Simulation summary

In experiments on unstrained FeB (Pnma), the ordered moment is 1.1 μB (for Fe, 4 K, magnetisation). At the PBE level, FeB (Pnma) (-1.5% uniaxial strain along [100]) shows an average DOS within approximately ±0.2 eV of the Fermi level of 0.788 states/eV per atom, a near-EF spin polarization of -77.57 % and a largest atomic spin magnetic moment of 1.163 μB.
According to SCAN, TaC (P63/mmc) has an average DOS within approximately ±0.2 eV of the Fermi level of 0.399 states/eV per atom and a mean carrier speed at the Fermi energy of 6.871 10⁵ m/s.
According to r2SCAN+rVV10, hexagonal PbMgS2 (P-6m2) has an average DOS within approximately ±0.2 eV of the Fermi level of 0.147 states/eV per atom.
According to PBE, CsCl-type TiCu (CsCl-type starting geometry) has an average DOS within approximately ±0.2 eV of the Fermi level of 1.836 states/eV per atom and a mean carrier speed at the Fermi energy of 2.059 10⁵ m/s.